Computed values

Compound & Space group & Case & Method & Remark & Result & expt. \\
\hline
Nb$_3$W & Cmmm, No. 65 & (001) surface & r2SCAN & - & surface energy per unit area 2.19 J/m^2 & - \\
BiTe$_2$S & Cmcm, No. 63 & - & r2SCAN+rVV10 & - & theoretical density 7.37 g/cm³; energy above the lowest-energy combination of other phases 150 meV atom⁻¹; cohesive energy per atom 2.76 eV/atom; density of states at the Fermi level 0.29 per eV per atom & - \\
Cu$_2$MgZrO$_4$ & C2/m, No. 12 & (111) surface & r2SCAN & - & surface energy per unit area 0.78 J/m^2 & - \\
SrWO2N & Pmma & (011) surface & r2SCAN & - & surface energy per unit area 1.37 J/m^2 & - \\
MnAl$_2$Sb$_2$Te & P3m1, No. 156 & - & r2SCAN+rVV10 & - & bulk elastic modulus 52 GPa & - \\
Ba$_6$CoIn$_2$Ta$_3$O$_{18}$ & R-3m, No. 166 & - & r2SCAN+rVV10 & - & E$_{form}$ -2.98 eV/atom & - \\
Mo$_2$O & I4$_1$/amd, No. 141 & - & r2SCAN & - & atomic volume 12.2 Å³ per atom & - \\
YMg5Al9C10 & P1 & - & G0W0 with the Wannier-Mott model (from r2SCAN) & with the binding by the Wannier-Mott model & calculated G0W0+BSE optical gap 2.41 eV; G0W0-BSE energy of the first direct exciton 2.45 eV & - \\
NiMnAl$_2$O$_6$ & R3, No. 146 & - & r2SCAN+U & - & atomic volume 9.0 Å³ per atom & - \\
Ba$_2$PbTiO$_6$ & Fm-3m, No. 225 & (211) surface & r2SCAN & - & surface energy per unit area 0.93 J/m^2 & - \\
ilmenite-type CuVO$_3$ & R-3, No. 148 & temperature: 300 & r2SCAN+U & - & lattice thermal conductivity along the most conductive direction at 300 K (BTE, r2SCAN+U) 4.40 W/(m K); average κ$_L$ at 300 K without isotope scattering (r2SCAN+U, phonon BTE) 3.73 W/(m K); relative weight of four-phonon processes in the scattering of heat-conducting phonons at 300 K (r2SCAN+U Boltzmann transport) 20.0 %; phonon mean free path at 50% cumulative lattice thermal conductivity at 300 K (BTE, r2SCAN+U) 17.2 nm; r2SCAN+U phonon thermal conductivity in the a direction at 300 K from Boltzmann transport theory 4.40 W/(m K); lattice thermal conductivity along the b axis at 300 K (BTE, r2SCAN+U) 4.40 W/(m K) & - \\
TlS & Fm-3m & - & r2SCAN & - & atomic volume 24.3 Å³ per atom & TlS (I4/mcm): volume 25.76 Å³/atom (diffraction) \\
PbInSeI & P21/m & - & r2SCAN+rVV10 & - & E$_{form}$ -0.57 eV/atom & - \\
high-pressure orthorhombic FeP$_4$ & - & - & r2SCAN & - & bulk elastic modulus 147 GPa & - \\
Hg(IO$_3$)$_2$ & P2$_1$/c, No. 14 & - & r2SCAN+rVV10 & - & elastic shear modulus 16 GPa; Young modulus 43 GPa & - \\
MgAl$_2$Ti$_3$O$_{10}$ & Cm, No. 8 & - & r2SCAN & - & bulk elastic modulus 189 GPa & - \\